Formula & Space group & Case & Functional & Remark & Result & lab value \\
\hline
cubic LaH$_2$ & - & initial structure: fluorite & PW91 & - & E$_{form}$ -0.65 eV/atom & formation enthalpy = -49.6 kcal/mol (from dissociation pressures) \\
ZnHg$_5$S$_5$Se & P2 & - & PET-OMAD-S (machine-learned potential) & - & bulk elastic modulus 59 GPa & - \\
TaN & P-62m & biaxial ε$_∥$ = +2%, (0001) plane & PBEsol & - & a-axis length 5.287 Å; c-axis lattice parameter 2.871 Å; ρ$_{calc}$ 13.97 g/cm^3; mean nearest-neighbor separation 2.102 Å; d$_{min}$(N–first shell) 2.066 Å; longest N–X distance (X = first-shell neighbor) 2.174 Å & unstrained TaN (hexagonal, P-62m): density = 14.1 g/cm³ (directly measured, not X-ray density); unstrained TaN (ε, hexagonal, P-62m): a = 5.191, c = 2.906 Å \\
Cu4Ag2GaSn & Amm2 & +1% biaxial strain in the (010) plane & PBEsol & - & DOS near E$_F$ (about ±0.2 eV) 0.267 states/eV per atom; strain energy per atom 0.745 meV per atom; direction-averaged in-plane stress σ$_{ip}$ (positive for tension) 0.815 GPa & - \\
GaAl$_3$P$_4$ & P-43m & - & PBEsol & without LO-TO splitting & highest-frequency Γ mode without LO–TO splitting 434 cm⁻¹ & - \\
VMnAg$_4$O$_6$ & C2/c & - & PBE+U & - & magnetic moment 0.33 μB/atom & - \\
layered hexagonal AlN & - & +1.2% uniaxial strain parallel to [0001] & PBE & - & calculated band gap 3.18 eV & unstrained AlN (P63mc): band gap = 6.19 eV (7 K) \\
SnO2 & P6222 & - & RPBE+D3 & - & volume 23.3 Å³/atom & SnO2 (P42/mnm): volume = 11.92 Å³/atom (diffraction) \\
AlCu2InO4 & P-3m1 & - & PBE & - & elastic tensor component C$_{33}$ 406.7 GPa; elastic tensor component C$_{44}$ 26.55 GPa; Poisson's ratio (Hill) 0.347; speed of sound (longitudinal, polycrystalline) 5.952 km/s; isotropic aggregate V$_S$ 2.879 km/s; elastic-constant Debye temperature T$_D$ 418.6 K & - \\
NiCrAs & P-62m & - & revPBE & - & DOS near E$_F$ (about ±0.2 eV) 0.356 states/eV per atom; spin polarisation in the vicinity of the Fermi level 12.50 %; largest on-site spin moment 3.389 μ_B & ordered moment = 1.25 μB (powder, for Cr, neutron diffraction) \\
β-InSe & - & +1.6% equibiaxial strain in (0001), other strain components zero & r²SCAN+D4 & - & calculated direct gap E$_g$,dir 0.639 eV & InSe (P63/mmc): band gap = 1.34 eV (as the energy of the lowest free exciton, at 17 K, by optical absorption, on a single crystal) \\
wurtzite LiCl & - & - & PBEsol & - & bulk elastic modulus 26 GPa & LiCl (rocksalt, Fm-3m): bulk modulus = 29.8 GPa (298 K, isothermal, from compiled compressibilities) \\
tetragonal PbO & - & - & r²SCAN+rVV10 & without LO-TO splitting & highest-frequency Γ mode without LO–TO splitting 419 cm⁻¹ & - \\
trigonal Se & - & biaxial ε$_∥$ = +1.6%, (0001) plane & PBEsol+D3 & - & wavenumber of the lowest-lying optical phonon at the Brillouin zone centre (negative if imaginary) 135.1 cm⁻¹ & - \\
InSc$_4$N$_5$ & C2/m & - & SevenNet-l3i5 (machine-learned potential) & - & wavenumber of the lowest-lying optical phonon at the Brillouin zone centre (negative if imaginary) 131.2 cm⁻¹ & - \\
SnZrHfS$_6$ & P3m1 & under an applied pressure of 8 GPa & PBE & - & DOS near E$_F$ (about ±0.2 eV) 0.453 states/eV per atom & - \\
cristobalite-type BPO4 & I-4 & - & GW (G0W0 from PBE) & - & calculated band gap 10.47 eV & - \\
ZnIrTaZr & P4mm & - & PBEsol & - & E$_{form}$ -0.32 eV/atom & - \\
Na2AuSn & F-43m & - & PET-MAD-S 1.6 (machine-learned potential) & - & wavenumber of the lowest-lying optical phonon at the Brillouin zone centre (negative if imaginary) 67.33 cm⁻¹ & - \\
Ti$_3$HfO$_8$ & C222 & biaxial ε$_∥$ = -3%, (100) plane & PBEsol & - & a-axis length 5.598 Å; b-axis length 9.556 Å; c-axis lattice parameter 5.256 Å; ρ$_{calc}$ 5.315 g/cm^3; mean nearest-neighbor separation 1.936 Å; d$_{min}$(O–first shell) 1.907 Å & - \\
Ni$_3$Pt$_3$FeMn & P-4m2 & biaxial ε$_∥$ = +1.5%, (001) plane & r2SCAN & - & DOS near E$_F$ (about ±0.2 eV) 0.421 states/eV per atom; spin polarisation in the vicinity of the Fermi level -32.56 %; largest on-site spin moment 3.959 μ_B; strain energy per atom 4.687 meV per atom; direction-averaged in-plane stress σ$_{ip}$ (positive for tension) 3.774 GPa & - \\
TiNbVN3 & Imm2 & +1.12% shear strain between [100] and [001] & PBEsol & - & DOS near E$_F$ (about ±0.2 eV) 0.554 states/eV per atom; strain energy per atom 0.945 meV per atom; σ$_{shear}$ 2.856 GPa & - \\
K$_2$Sb$_2$HfS$_6$ & P-3 & - & HSEsol & - & calculated direct gap E$_g$,dir 2.474 eV & - \\
BeK$_4$PAs & R3m & +1.12% shear deformation between [1-100] and [0001] & HSE06@PBE & - & calculated direct gap E$_g$,dir 1.618 eV & - \\
MgFBr & P6$_3$/mmc & -1.2% uniaxial strain parallel to [1-100] & r2SCAN & - & volume 22.9 Å³/atom & - \\
Bi$_2$Hf$_3$S$_3$ & P-62m & - & MACE-MPA-0 (machine-learned potential) & - & E$_{form}$ -0.83 eV/atom & - \\
ZrTiSiGe & Pmmm & - & PBE & - & volume 17.2 Å³/atom & - \\
gamma′-Co$_3$Ta & - & - & PBE & without LO-TO splitting & highest-frequency Γ mode without LO–TO splitting 257 cm⁻¹ & - \\
NiPdPtCo$_3$ & Pmm2 & - & PBE & - & E$_{form}$ 0.01 eV/atom & - \\
CdSiCS & P3m1 & -1.5% uniaxial strain along [0001] & PBE & - & wavenumber of the lowest-lying optical phonon at the Brillouin zone centre (negative if imaginary) 79.51 cm⁻¹ & - \\
FeCu$_2$GeS$_4$ & I-42m & under uniaxial strain of +1.6% in the [001] direction, other dimensions fixed & PBE & not the ground state & mean nearest-neighbor separation 2.313 Å; d$_{min}$(Fe–first shell) 2.311 Å; longest Fe–X distance (X = first-shell neighbor) 2.311 Å & - \\
LiInO & P4/mmm & - & PBE+D3 & - & DOS near E$_F$ (about ±0.4 eV) 0.168 states/eV per atom & - \\